Simulation summary

BLYP predicts that AgLaSb2 (#129) has a lattice constant a of 4.512 Å and a lattice constant c of 11.404 Å. When AgLaSb2 (P4/nmm) is measured, a = 4.394, c = 10.868 Å (tetragonal layered, single crystal, 240 K, single-crystal X-ray diffraction).
PBE predicts that alpha-Na2B4O7 has a lattice constant a of 6.624 Å, a lattice constant b of 8.785 Å, a lattice constant c of 10.655 Å, a cell angle α of 93.29 degrees and a cell angle β of 94.32 degrees.